Computed values

crystal; space group; case; method; remark; V/N [Å^3/atom]; experimental value
Ca4Zr3O10; I4/mmm; at 4 GPa; PBEsol; -; 13.6; -
Nb2NiPt; P2/m; +1.5% biaxial strain in the (001) plane; PBEsol; -; 15.2; -
Pt5PdZn4; P4/mmm; -; PBEsol; -; 14.2; -
Na2Al2As3; P2_1/c; -2.4% biaxial strain in the (010) plane; PET-MAD-S 1.6 (machine-learned potential); -; 22.0; unstrained Na2Al2As3 (P21/c): volume = 22.70 Å³/atom (diffraction)
NiPt2AgAl4; Pmmm; -; PBEsol; -; 14.0; -
ZrTiVTe6; Cm; -; rVV10; not the ground state; 29.4; -
Sc4PdNi3; R-3m; -3% biaxial strain in the (0001) plane; SOGGA; -; 15.3; -
CuAl3In2Se8; P-4; -; HSE06; -; 25.7; -